DFT results

[PET-OMAD-S (machine-learned potential)] Ba2ZnTeO6 in Fm-3m, #225, +2% (001) biaxial strain: atomic volume = 14.0 Å³ per atom
[PBEsol] L12 FePt3 (remark: not the ground state): atomic volume = 14.3 Å³ per atom [experimental value: volume 14.42 Å³/atom (diffraction)]
[PBE] GeSnO4 in Cmmm: atomic volume = 11.1 Å³ per atom
[PBE] cubic double perovskite barium ferromolybdate, at 3 gigapascals: atomic volume = 13.2 Å³ per atom [experimental value: Ba2FeMoO6 (Fm-3m) at ambient pressure: volume 13.13 Å³/atom (diffraction)]
[LDA] layered Li2MnO3 in C2/m, #12, at 12 gigapascals: atomic volume = 7.2 Å³ per atom [experimental value: Li2MnO3 (C2/m) at ambient pressure: volume 8.24 Å³/atom (diffraction)]
[MACE-MPA-0 (machine-learned potential)] lanthanum silver tin sulfide La3AgSnS7 in P6_3, #173: atomic volume = 24.1 Å³ per atom
[GFN1-xTB (tight binding)] SnGe5Si10 in P1, -2.4% uniaxial strain along [010]: atomic volume = 23.0 Å³ per atom
[SevenNet-l3i5 (machine-learned potential)] palladium nickel silicide PdNiSi in F-43m, #216: atomic volume = 14.3 Å³ per atom
[PBEsol] Pb5SiC2 in P3m1, #156, +0.75% (0001) biaxial strain: atomic volume = 22.9 Å³ per atom
[PBE+D3(BJ)] AlTaS2Se2 in Pm, #6: atomic volume = 20.6 Å³ per atom
[GFN1-xTB (tight binding)] indium gallium aluminum phosphide InGa2Al3P6 in Pm, #6, +1.5% (010) biaxial strain: atomic volume = 22.8 Å³ per atom
[PBE] SnGeSi in Imm2, -1.6% biaxial strain in the (100) plane: atomic volume = 25.9 Å³ per atom